First-principles data

Formula & Symmetry & Case & Method & Remark & Result & measured \\
\hline
Na6SrCaBi2O10 & C2 & - & r2SCAN+rVV10 & - & calculated density 5.29 g/cm³; decomposition energy ΔE$_d$ (compound minus competing phases) 8 meV per atom; cohesion energy 4.11 eV/atom & - \\
orthorhombic magnesium silicon nitride & - & - & r2SCAN+rVV10 & - & calculated density 3.16 g/cm³; decomposition energy ΔE$_d$ (compound minus competing phases) -215 meV per atom; cohesion energy 5.48 eV/atom & density 3140 kg/m³ (ceramic, 300 K) \\
Sr$_7$Cu$_{16}$ZnO$_{24}$ & P1, #1 & - & DFT-r2SCAN & - & V/N 13 Å^3/atom & - \\
Sc$_3$SiB$_4$ & P$\bar{6}$m2, #187 & - & DFT-r2SCAN & - & shear modulus 135 GPa; Young's modulus (Y) 313 GPa & - \\
CsInS2 & C2 & - & r2SCAN+rVV10 & - & magnetic moment per atom 0.0 μ_B/atom & - \\
RbBa$_3$NbO$_6$ & R$\bar{3}$c, #167 & - & DFT-r2SCAN & - & ΔE$_f$ -2.8 eV/atom & - \\
NiAl$_2$S$_4$ & P$\bar{3}$m1, #164 & - & DFT-HSE06 & - & computed smallest direct gap 2.34 eV & - \\
Hf3N4 & R-3m & - & r2SCAN+rVV10 & - & weighted surface energy of the Wulff shape 1.60 J m-2; largest {hkl} Wulff area fraction 31 %; flatness of the minimum-surface-energy crystal shape 1.52; equilibrium crystal shape (ECS) elongation 1; particle sphericity from the Wulff construction 0.90; E$_{form}$ (5 nm NP) -1.712 eV/atom & - \\
BaLaSbO & P4/nmm, #129 & - & r2SCAN+rVV10 & - & V/N 29 Å^3/atom & - \\
LaCoGe & P4/nmm, #129 & - & DFT-r2SCAN & - & calculated density 7.12 g/cm³; decomposition energy ΔE$_d$ (compound minus competing phases) 33 meV per atom; density of states at the Fermi energy 0.35 per eV per atom & - \\
Ag2Al2Te3S & C2 & - & DD-r2SCANH with spin-orbit coupling & - & computed electronic band gap 2.4 eV & - \\
Mg2PtSn2O8 & C2/m & - & DFT-HSE06 & - & ΔE$_f$ -1.7 eV/atom & - \\
indium(II) selenide & P$\bar{3}$m1, #164 & - & vdW-DF3-opt2 & - & ΔE$_f$ -0.5 eV/atom & InSe (phase not stated): formation enthalpy -118 kJ/mol (298.15 K) \\
ZnGa4GeSi3O15 & P21/m & - & DFT-HSE06 & - & computed band gap with SOC 4.23 eV; calculated density 4.30 g/cm³; decomposition energy ΔE$_d$ (compound minus competing phases) 68 meV per atom & - \\
PbThO$_4$ & P2/c, #13 & - & HSE06+D3 & - & ΔE$_f$ -2.4 eV/atom & - \\
Rh4AgIn5 & P4/m & (121) surface & r2SCAN+rVV10 & - & surface energy γ 1.3 J m-2 & - \\
Be$_2$GaGe$_2$N$_5$ & P2$_1$, #4 & - & DFT-HSE06 & - & computed smallest direct gap 4.46 eV; computed band gap with SOC 4.46 eV & - \\
lithium calcium orthosilicate(001) surface & I$\bar{4}$2m, #121 & - & DFT-r2SCAN & - & surface energy γ 1.0 J m-2 & - \\
caesium nitrate & Pmmn, #59 & - & r2SCAN+rVV10 & - & shear modulus 12 GPa; Young's modulus (Y) 32 GPa & - \\
Ta$_6$NiRh & Pm$\bar{3}$, #200 & - & DFT-r2SCAN & - & magnetic moment per atom 0.0 μ_B/atom & - \\
Pt3AgB & P-62m & - & DFT (LDA) & - & shear modulus 53 GPa; Young's modulus (Y) 148 GPa & - \\
PbTcO3 & Imma & (100) surface, on: cation & DFT-r2SCAN & - & adsorption energy E$_{ads}$ of CO on a surface metal or metalloid cation -0.88 eV & - \\
Ca$_4$NiHf$_3$O$_{12}$ & P$\bar{1}$, #2 & - & DFT-HSE06 & - & computed electronic band gap 2.3 eV & - \\
scheelite-type CaZnF$_4$ & - & - & DFT-r2SCAN & - & ΔE$_f$ -3.4 eV/atom & - \\
Mg5Zn2AlSbTe7 & Pmm2 & - & derived from a search for surface states (r2SCAN+rVV10) & - & surface band gap as a percentage of the bulk gap at the semi-local level 96 % & - \\
Hf$_3$As$_3$Te(100) surface & I$\bar{4}$3m, #217 & - & DFT-r2SCAN & on (100), next to Hf & dissociative adsorption barrier of gas-phase CO$_2$ (r2SCAN) 0.44 eV; kinetic barrier to dissociation of surface-bound CO$_2$ with the r2SCAN meta-GGA 0.77 eV; CO$_2$ dissociation TS energy (r2SCAN) 0.44 eV; r2SCAN energy of CO$_2$ fragments coadsorbed on neighboring sites -0.13 eV & - \\
Fe2Ga & I4/mmm & (110) surface & DFT-r2SCAN & - & electron work function 4.7 eV & - \\
YTa(BF$_4$)$_2$F$_6$ & P422, #89 & - & DFT-r2SCAN & - & calculated density 3.02 g/cm³; decomposition energy ΔE$_d$ (compound minus competing phases) 56 meV per atom; cohesion energy 5.50 eV/atom & - \\
Ag$_{15}$Hg(AsO$_4$)(SO$_4$)$_3$Te$_4$ & R3, #146 & - & DD-r2SCANH with spin-orbit coupling & - & DD-r²SCANH direct–fundamental gap difference E$_g$,dir − E$_g$ 0.09 eV & - \\
CdZnGa$_3$As$_3$Se$_2$ & C2, #5 & - & r2SCAN+rVV10 & - & calculated density 5.43 g/cm³; cohesion energy 3.22 eV/atom & - \\
barium metatitanate & R$\bar{3}$, #148 & - & DFT-HSE06 & - & computed electronic band gap 5.3 eV & BaTiO3 (P4mm): band gap 3.2 eV \\
Co$_6$AlSi & P4/mmm, #123 & - & DFT-r2SCAN & - & maximum on-site magnetic moment 1.95 μ_B; net magnetization 1.20 T; absolute value of the spin polarization at E$_F$ 24 %; magnetic energy difference ΔE = E$_{other}$ − E$_{FM}$ (lowest-energy other order) 151 meV per magnetic atom & - \\